Simulation summary

- 6H-ZnS in P63mc, (10-10) surface, 4.4 Å film: DFT (PBE) ionization potential (IP) 4.96 eV [experimental value: ZnS (phase not stated): ionisation energy 7.5 eV]
- IrRu in No. 166, (11$\bar{2}$0) surface, 9.4 Å thick layer: DFT (PBEsol) vacuum work function 4.86 eV
- C15 V$_2$Zr, neutral vacant vanadium site, simulation box of 24 atoms: r2SCAN meta-GGA largest displacement of a host atom 0.130 Å
- LuLaO$_3$ in No. 156: MACE-MPA-0 (machine-learned potential) (remark: without LO-TO splitting) highest Γ-point phonon frequency 504 cm-1
- wurtzite GaSb in P63mc, (10-10) surface, 7.5 Å film: DFT (PBEsol) conduction band minimum below the vacuum level 4.07 eV [experimental value: GaSb (cubic, F-43m): electron affinity 4.06 eV (300 K)]
- ZrHf$_3$O$_8$ in No. 38, yttrium-on-hafnium substitution (site 1 of 2), on 1 of 6 sublattice sites: r2SCAN meta-GGA a 3.572 Å, b-axis length 7.409 Å, c-axis lattice parameter 10.44 Å, ⟨d⟩ from the doped site to its 4 NNs 2.280 Å, atomic volume change ΔΩ/Ω$_0$ 3.243 %
- CoMn in No. 187, (11$\bar{2}$0) surface, 7.3 Å thick layer: SevenNet-l3i5 (machine-learned potential) surface energy γ 3.05 J/m²
- wurtzite InSb in No. 186, (10$\bar{1}$0) surface, 8.0 Å thick layer: DFT (PBEsol) ionization potential (IP) 4.60 eV [experimental value: InSb (F-43m): ionisation energy 4.77 eV]
- WMo in Cmmm, (010) surface, 4.5 Å film: PW91 (remark: doubtful) density of electronic states g(E) within roughly 0.2 eV on either side of the Fermi level 1.022 states/eV per atom
- alpha-Fe, (110) surface, 5.9 Å thick layer: DFT (PBE) density of electronic states g(E) within roughly 0.2 eV on either side of the Fermi level 1.179 states/eV per atom, spin polarisation near the Fermi level -10.12 %, max. atomic spin moment m$_s$ 2.518 μB
- Al8Se7S in Pm, I substituting for Se (site 5 of 7), 1 in 14: MACE-MPA-0+D3(BJ) (machine-learned potential) substitution energy 0.60 eV
- Zn$_5$CdTe$_2$SSe$_3$ in No. 8: DFT-LDA V/N 23.8 A^3/atom
- Zr3WRu2Si3 in Amm2, (010) surface, 11.8 Å film: DFT (PBEsol) surface energy γ 2.74 J/m²
- NiAs-type SnPt, (11$\bar{2}$0) surface, 4.1 Å thick layer: revPBE vacuum work function 4.38 eV
- TaYO$_4$ in No. 4, (001) surface, 16.1 Å thick layer: r2SCAN meta-GGA ionization potential (IP) 3.68 eV
- NbTa$_2$B$_2$ in No. 127: rSCAN density of electronic states g(E) within roughly 0.4 eV on either side of the Fermi level 0.274 states/eV per atom
- GeSb$_2$Te$_4$ in No. 160, 2D sheet, 1-layer: rev-vdW-DF2 computed energy gap 0.38 eV
- Ni$_3$Co$_3$FeMn in No. 166, neutral iron antisite on the manganese site, simulation box of 32 atoms: DFT (PBEsol) density of electronic states g(E) within roughly 0.4 eV on either side of the Fermi level 1.054 states/eV per atom, spin polarisation near the Fermi level -31.02 %, max. atomic spin moment m$_s$ 2.780 μB
- TiZrO$_4$ in No. 26, phosphorus-on-oxygen substitution (next to 1 Ti and 2 Zr), on 1 of 16 sublattice sites: DFT (PBEsol) a 3.811 Å, b-axis length 9.502 Å, c-axis lattice parameter 5.959 Å, ⟨d⟩ from the doped site to its 3 NNs 2.667 Å, atomic volume change ΔΩ/Ω$_0$ -2.309 %
- chalcopyrite AlAgSe$_2$ in No. 122, (110) surface, 4.2 Å thick layer: HSE06@PBE computed energy gap 3.50 eV [experimental value: bulk AlAgSe2 (I-42d): band gap 2.55 eV]
- Zn$_3$SeTe$_2$ in No. 119, arsenic-on-tellurium substitution, on 1 of 10 sublattice sites: DFT (PBEsol) a 4.170 Å, c-axis lattice parameter 17.61 Å, ⟨d⟩ from the doped site to its 4 NNs 2.385 Å, atomic volume change ΔΩ/Ω$_0$ -1.753 %
- Al$_2$Ga$_2$InScN$_6$ in No. 8: PET-OMat-S (machine-learned potential) bulk modulus K 156 GPa
- Ta$_2$Si in No. 140, gallium-on-silicon substitution, on 1 of 8 sublattice sites: DFT (PBE) substitution energy 1.00 eV
- hcp Ni in P63/mmc, (0001) surface, 10.2 Å film: DFT (PBE) avg. NN distance r$_{NN}$ 2.471 Å, slab thickness between the outermost nuclei 8.115 Å, min. internuclear distance 2.468 Å